First-principles data

compound; symmetry; experimental value; functional; remark; average volume per atom [Å³/atom]
hexagonal Se2TaZr; P63/mmc, #194; -; PBEsol; -; 20.9
LaMnO3; P4/mbm; LaMnO3 (Pnma): volume 12.24 Å³/atom (298 K, diffraction); MACE-MPA-0 (machine-learned potential); -; 12.5
rhombohedral Cu3KP2Rb2; R-3m, #166; -; vdW-DF3-opt2; -; 24.4
orthorhombic Ba2HO3V; Immm, #71; -; PBEsol; doubtful: it relaxed to a cell whose proportions differ from the given one's by over 8%; 14.4